1. yttrium scandium nitride YScN₂ (No. 156), neutral Li at an interstitial site, 36-atom supercell, elemental reference states: optB86b-vdW (remark: doubtful: it includes the strain energy of another functional's geometry) formation energy 1.72 eV
2. ordered GaTe₀.₅Se₀.₅ (No. 156), nanosheet, 2L: PBE+D3(BJ) ionization potential 4.94 eV
3. NaCl-type cadmium sulfide(001), 10.8 Å thin film: vdW-DF2 ionization potential 5.42 eV [experiment: CdS (P63mc): ionisation energy = 7.26 eV (photoemission)]
4. α-gallium oxide (No. 167), neutral vacancy on the Ga sublattice, 40-site supercell: GGA-PBE theoretical widest gap near the Fermi level 2.154 eV, theoretical gap between filled and empty levels 0.000 eV [experiment: undoped Ga2O3 (α, corundum, R-3c): band gap = 5.1 eV]
5. ordered AlAs₀.₂₅Sb₀.₇₅ (No. 121), neutral Sb on the As site, 32-atom supercell, elemental reference states: r²SCAN formation energy 0.73 eV
6. GeSi₂N₄(010) (No. 11), 7.4 Å thin film: HSE06@PBE electron affinity 4.38 eV
7. SnGeSb₂Te₅ (No. 8), Te-site As (site 2 of 5), 1 out of 20: GGA-PBEsol (remark: doubtful: it includes the strain energy of another functional's geometry) substitution energy 0.98 eV
8. CuIn₄ intermetallic (No. 68), (110) face, 5.5 Å thin film: r2SCAN+rVV10 (remark: doubtful) density of states within about 0.2 eV of the Fermi level 0.495 states/eV per atom
9. ordered In₀.₅Ga₀.₅Se₀.₅Te₀.₅ (No. 156), nanosheet, layer number N = 1: HSE06@PBE theoretical band gap 1.03 eV
10. Al₅NP₄(100) (No. 44), 3.7 Å thin film: HSE06@PBE electron affinity 3.52 eV
11. indium aluminum oxide InAlO₃ (No. 74): SevenNet-l3i5 (machine-learned potential) volume 10.3 Å³ per atom
12. CdPbSSe(11-20) (No. 160), 6.1 Å thin film: HSE03 ionization potential 5.53 eV
13. ordered In₀.₅Ga₀.₅Sb (No. 1), Sb-site Te (next to 2 Ga and 2 In), 1 out of 18: r²SCAN (remark: doubtful: it includes the strain energy of another functional's geometry) substitution energy -0.02 eV
14. PtSeTe(11-20) (No. 156), 7.8 Å thin film: GGA-PBE mean distance to the nearest neighbour 2.538 Å, distance between the film's outermost nuclei 6.199 Å, shortest distance between two atoms 2.447 Å
15. strontium hafnium antimonide SrHfSb₂ (No. 166), Sb-site Se, 1 out of 14: r²SCAN substitution energy -1.36 eV
16. calcium aluminum silicide CaAl₂Si₂ (No. 164): DFT-LDA density of states within about 0.2 eV of the Fermi level 0.144 states/eV per atom
17. tin lead germanide SnPb₃Ge₄ (No. 38): PET-MAD-S 1.6 (machine-learned potential) elastic Debye temperature 176.3 K
18. triiron silicide (No. 221): GGA-PBE net magnetic moment 1.56 μB per atom [experiment: Fe3Si (DO3, Fm-3m): saturation moment per atom = 1.2 μB (extrapolated to 0 K)]
19. bcc iron(111), 5.7 Å thin film: PET-OMat-S (machine-learned potential) surface energy 2.77 J/m² [experiment: Fe (Im-3m): mean surface energy = 2 J/m² (rounded value)]
20. Zn2SeTe (R3m), In substituting for Zn (next to 1 Se and 3 Te), 1 in 14: GGA-PBEsol substitution energy 1.41 eV
21. RuCoAl2 (P4/mmm): RPBE theoretical band gap 0.00 eV
22. Nb₃C₂I (No. 164): DFT-LDA (remark: doubtful: it includes the strain energy of another functional's geometry) formation energy -0.51 eV per atom
23. RuRhAl₂ intermetallic (No. 123): r²SCAN bulk modulus 219 GPa
24. W₂Nb₃C₂N₃ (No. 156), neutral vacancy on the W sublattice (site 1 of 2), 40-site supercell: vdW-DF density of states within about 0.4 eV of the Fermi level 0.273 states/eV per atom
25. ordered ZnSe₀.₇₅S₀.₂₅ (No. 221): DFT-LDA formation energy -0.46 eV per atom
26. Ta₂NbWMo₂ intermetallic (No. 35), (010) face, 6.9 Å thin film: r2SCAN+D3(BJ) density of states within about 0.2 eV of the Fermi level 0.914 states/eV per atom
27. FeRu (Fd-3m), (001) surface, 3.7 Å film: GGA-PBEsol (remark: not the ground state) work function 4.71 eV
28. titanium tantalum carbide TiTaC₂ (No. 166), (11-20) face, 6.2 Å thin film: GGA-PBEsol density of states within about 0.2 eV of the Fermi level 0.479 states/eV per atom
29. ordered WSe₁.₅Te₀.₅ (No. 156), Te-site P, x_P = 25%: DFT-LDA (remark: doubtful) net spin moment of the cell 0.024 μB, largest spin moment on one atom 0.002 μB
30. hafnium tantalum carbide HfTaC₂ (No. 166), (11-20) face, 9.5 Å thin film: SevenNet-0 (machine-learned potential) surface energy 2.90 J/m²
31. c-sodium thioantimonate(001), 10.7 Å thin film: r²SCAN mean distance to the nearest neighbour 2.561 Å, distance between the film's outermost nuclei 9.973 Å, shortest distance between two atoms 2.337 Å
32. MoWCSi (No. 25), +0.5% biaxial strain in the (100) plane, indexed on the ordered cell: WC density of states within about 0.4 eV of the Fermi level 0.488 states/eV per atom